Simulation summary

compound, space group, functional, volume [Å³ per atom], experimental value
ZrVI6, P-31m, r2SCAN+D4, 38.7, -
Sr2Pd3Si5, Ibam, DFT-r2SCAN, 18.2, -
Ni3B (trinickel boride), "Pnma, orthorhombic", DFT-r2SCAN, 9.2, "volume = 9.48 Å³/atom (293 K, diffraction)"
Sr3Si2As4, "C2/c, monoclinic", DFT-r2SCAN, 27.1, volume = 26.78 Å³/atom (diffraction)
Na2O2, Immm, DFT-r2SCAN, 12.9, Na2O2 (P-62m): volume = 12.40 Å³/atom (diffraction)
Fe7Pt, "Im-3m, cubic", DFT-r2SCAN, 12.4, -
SrCa3Ru4O12, "Pm, monoclinic", DFT-r2SCAN, 11.6, -
ZrNiSi, "Pnma, orthorhombic", DFT-r2SCAN, 14.8, -